At the MACE-MPA-0 (machine-learned potential) level, LiCuVO₄ [Imma, orthorhombic] shows a volume per atom of 11 Å^3/atom. Measurements on it find a volume of 10.29 Å³/atom (diffraction).
According to rev-vdW-DF2, SnSSe [P3m1, trigonal] (P3m1 order with 40% unlike pairs) has an energy relative to the P3m1 ordering with 20% unlike pairs of 2.721 meV/atom.
At the r2SCAN level, RuNiSi2 [P21] shows a volume per atom of 12 Å^3/atom.
At the PBE+D3(BJ) level, ZrCl₃ [P6₃/mcm, hexagonal] (-3.6% biaxial strain in the (10-10) plane, other dimensions held) shows a strain energy of 17.40 meV/atom and an average in-plane stress (tensile positive) of -2.974 GPa.
At the PBEsol level, Ag₄PdCuSn₂ [Pm, monoclinic] (+1.5% biaxial strain in the (001) plane) shows a lattice parameter a of 5.064 Å, a b-axis lattice constant of 4.719 Å, a lattice parameter c of 5.763 Å, a density ρ of 10.12 g/cm³, a nearest-neighbor distance averaged over all atoms of 2.824 Å and a shortest center-to-vertex distance in the Sn coordination polyhedron of 2.831 Å.
At the PBE level, CdHg₂SeTe₂ [P3m1, trigonal] (remark: without LO-TO splitting) shows a top zone-centre optical mode of 148 1/cm.
At the PET-OMAD-S (machine-learned potential) level, AgCd₂CCl [Pmm2, orthorhombic] (Pmm2 order) shows a volume per atom of 18 Å^3/atom.
According to r2SCAN, In2GaAlO6 [Cm] (-3.6% biaxial strain in the (100) plane, other dimensions held) (remark: doubtful) has a hole conductivity effective mass (directional harmonic mean) of 1.576 m_e.
At the r2SCAN level, ordered PtSb₀.₅As₀.₅ [P6̄m2, hexagonal] shows a ⟨vF⟩ of 7.056 10⁵ m/s.
At the SCAN level, CuAlO₂ [P3m1, trigonal] (remark: doubtful) shows a density of states N(E) averaged over approximately EF ± 0.2 eV of 0.248 states/eV per atom.
At the r2SCAN level, La₂SiGeO₇ [Cm, monoclinic] shows an E_f of -3.1 eV per atom.
According to PBEsol, Cd2SeTe [C2] has an energy relative to the ordered C222 structure of 2.825 meV/atom.
According to revPBE, Sn₃SSeTe [Imm2, orthorhombic] has a calculated electronic band gap of 0.0 eV.
At the PBE level, ZrO2 [P3121] shows a volume per atom of 26 Å^3/atom. Experimentally, ZrO2 (P21/c) has a volume of 11.88 Å³/atom (diffraction).
At the PBEsol level, Ir3In [Pm-3m] shows a density of states N(E) averaged over approximately EF ± 0.2 eV of 1.017 states/eV per atom, a shear modulus (VRH average) of 96.57 GPa, an aggregate Young's modulus Y (VRH) of 259.9 GPa, an elastic stiffness c11 of 353.4 GPa, an elastic stiffness c12 of 243.9 GPa and an elastic stiffness c44 of 141.1 GPa.
At the TPSS level, Ga₄PbSi [R3m, rhombohedral] (+2% uniaxial strain along [0001]) shows a density of states N(E) averaged over approximately EF ± 0.2 eV of 0.422 states/eV per atom.
According to PBEsol, CeCoO3 [R-3c] has an E_f of -2.3 eV per atom.
According to rSCAN, Ba₃Al₂TiO₈ [Cm, monoclinic] (remark: doubtful) has a hole conductivity effective mass (directional harmonic mean) of 3.147 m_e.
At the LDA level, marcasite-type RuSb₂ (-1.2% biaxial strain in the (001) plane) shows a calculated electronic band gap of 0.0 eV. Experiment gives unstrained RuSb2 (marcasite, Pnnm) a band gap of 0.29 eV (single crystal, electrical resistivity).
According to PET-OMat-S (machine-learned potential), InGa₂N₃ [P3m1, trigonal] (+2% biaxial strain in the (0001) plane) has a strain energy of 10.04 meV/atom and an average in-plane stress (tensile positive) of 5.862 GPa.
At the PBE level, TiTaNbO6 [C2/m] shows a density of states N(E) averaged over approximately EF ± 0.4 eV of 0.307 states/eV per atom.
According to PBEsol, MnP-type NiSi [Pnma, orthorhombic] (at 10 GPa) has a lattice parameter a of 5.025 Å, a b-axis lattice constant of 3.330 Å, a lattice parameter c of 5.371 Å, a density ρ of 6.413 g/cm³, a nearest-neighbor distance averaged over all atoms of 2.240 Å and a shortest center-to-vertex distance in the Si coordination polyhedron of 2.240 Å. Experimentally, NiSi (Pnma) has a = 5.15, b = 3.35, c = 5.6 Å (powder, X-ray diffraction, on the paper's own axes). Experimentally, NiSi (Pnma) at ambient pressure has a density of 5.927 g/cm³ (X-ray).
According to PBEsol, MgCdZn2O4 [P3m1] has an E_f of -1.6 eV per atom.
At the PBE level, RhCo [R3̄m, rhombohedral] (+3.6% biaxial strain in the (11-20) plane) shows a net spin moment of 1.2 μB per atom.